Simulation summary

Pb<sub>3</sub>Cd<sub>3</sub>SSe<sub>5</sub> (space group P3m1) by r2SCAN meta-GGA -> volume 25.6 Å³/atom
WTaPd<sub>4</sub> intermetallic (space group P4/mmm) by DFT (PBEsol) -> volume 15.1 Å³/atom
Sc6TeS4 (space group C2/m) by MACE-MPA-0 (machine-learned potential) -> volume 19.8 Å³/atom
NaCuH<sub>2</sub>S<sub>2</sub> (space group Pm) by SevenNet-l3i5+D3(BJ) (machine-learned potential) -> volume 15.2 Å³/atom
Ru4CuGa5 (space group P4/mmm) by DFT (PBEsol) -> volume 13.3 Å³/atom
LaScCu2O4 (space group P-3m1) by r2SCAN meta-GGA -> volume 15.5 Å³/atom
SiZrGe2O8 (space group P-42m) by MACE-MPA-0 (machine-learned potential) -> volume 10.4 Å³/atom
CaTe<sub>2</sub>O<sub>5</sub> (space group C2/c) by MS1 -> volume 17.0 Å³/atom; vs experimental value: CaTe2O5 (P21/c): volume = 16.87 Å³/atom (293 K, diffraction)